When an isolated sheet of VTe2 is calculated with PBE (remark: without LO-TO splitting), the top zone-centre optical mode is 287 cm^-1.
We ran PBE on fluorite-type MgF2 (remark: without LO-TO splitting) and found that its top zone-centre optical mode is 382 cm^-1. Measurements on MgF2 (P42/mnm) find a highest zone-centre phonon of 515 cm⁻¹ (polarized Raman scattering at room temperature).
When InSb3Se2Te4 in Pm is calculated with PET-OMat-S+D3(BJ) (machine-learned potential) (remark: without LO-TO splitting), the top zone-centre optical mode is 174 cm^-1.
We ran MACE-MPA-0+D3(BJ) (machine-learned potential) on monoclinic La3Sc2N5 in C2/m, no. 12 (remark: without LO-TO splitting) and found that its top zone-centre optical mode is 493 cm^-1.
When monoclinic InAlGa2As2Bi2 in Pm, no. 6 is calculated with MACE-MPA-0 (machine-learned potential) (remark: without LO-TO splitting), the top zone-centre optical mode is 302 cm^-1.
When tetragonal LiMg6InO8 in P4/mmm, no. 123 is calculated with PET-OMat-S+D3(BJ) (machine-learned potential) (remark: without LO-TO splitting), the top zone-centre optical mode is 663 cm^-1.
When cubic Cu2O in Pn-3m, no. 224 is calculated with PBE (remark: without LO-TO splitting), the top zone-centre optical mode is 614 cm^-1. In the lab, Cu2O (Pn-3m) shows a highest zone-centre phonon of 79 meV (Γ4- (Γ15-) mode).
We ran PBEsol on Na2O in Pn-3m (on the lattice of Ag2O) (remark: without LO-TO splitting) and found that its top zone-centre optical mode is 592 cm^-1.
We ran SevenNet-l3i5 (machine-learned potential) on orthorhombic CuCo6 in Cmcm, no. 63 (remark: without LO-TO splitting) and found that its top zone-centre optical mode is 334 cm^-1.
When orthorhombic Ge2ZrTiO6 in Pmm2, no. 25 is calculated with SevenNet-l3i5 (machine-learned potential) (remark: without LO-TO splitting), the top zone-centre optical mode is 861 cm^-1.
When orthorhombic Ga2B3N4P in Imm2, no. 44 is calculated with PET-OMat-S+D3(BJ) (machine-learned potential) (remark: without LO-TO splitting), the top zone-centre optical mode is 972 cm^-1.
We ran EAM (force field) on Al2Cu in P-3m1 (+1.5% uniaxial strain along [1-100], other dimensions held) (remark: doubtful: it relaxed to a cell whose proportions differ from the given one's by over 8%; without LO-TO splitting) and found that its top zone-centre optical mode is 326 cm^-1.
We ran PET-OMAD-S (machine-learned potential) on trigonal ZrSi2CGe2 in P3m1, no. 156 (remark: without LO-TO splitting) and found that its top zone-centre optical mode is 724 cm^-1.
We ran SevenNet-l3i5 (machine-learned potential) on cubic NiSi2 in Fm-3m, no. 225 (+1.5% shear strain between [001] and [110]) (remark: without LO-TO splitting) and found that its top zone-centre optical mode is 275 cm^-1.
We ran PET-OMat-S (machine-learned potential) on tetragonal NbCoAl2 in I-4m2, no. 119 (remark: without LO-TO splitting) and found that its top zone-centre optical mode is 373 cm^-1.
When hexagonal NbB2 is calculated with PBE (remark: without LO-TO splitting), the top zone-centre optical mode is 781 cm^-1.
When tetragonal ZrAl8 in I4/mmm, no. 139 is calculated with PET-OMat-S (machine-learned potential) (remark: without LO-TO splitting), the top zone-centre optical mode is 296 cm^-1.
We ran PET-MAD-S 1.6 (machine-learned potential) on monoclinic AuGaAl2Sb4 in Cm, no. 8 (remark: without LO-TO splitting) and found that its top zone-centre optical mode is 299 cm^-1.
When GaAlP2 in P3m1 (at 1 GPa) is calculated with PBE (remark: without LO-TO splitting), the top zone-centre optical mode is 432 cm^-1.
We ran MACE-MPA-0 (machine-learned potential) on hexagonal Ti3Co3Ge2Si in P-6, no. 174 (remark: without LO-TO splitting) and found that its top zone-centre optical mode is 409 cm^-1.
When 2H-CuInO2 in P63/mmc, no. 194 is calculated with PBE (remark: without LO-TO splitting), the top zone-centre optical mode is 673 cm^-1. In experiments on CuInO2 (3-layer polytype, R-3m), the highest zone-centre phonon is 678 cm⁻¹ (powder, Raman).
We ran PBE on monoclinic CuAg2TeS3Br in Cm, no. 8 (remark: without LO-TO splitting) and found that its top zone-centre optical mode is 327 cm^-1.
When Sn3Ge in P-4m2 (-2.4% biaxial strain in the (001) plane, other dimensions held) is calculated with GFN1-xTB (tight binding) (remark: without LO-TO splitting), the top zone-centre optical mode is 241 cm^-1.
We ran MACE-MPA-0 (machine-learned potential) on rhombohedral Li2TaNbO6 in R-3, no. 148 (+3% biaxial strain in the (0001) plane, other dimensions held) (remark: without LO-TO splitting) and found that its top zone-centre optical mode is 852 cm^-1.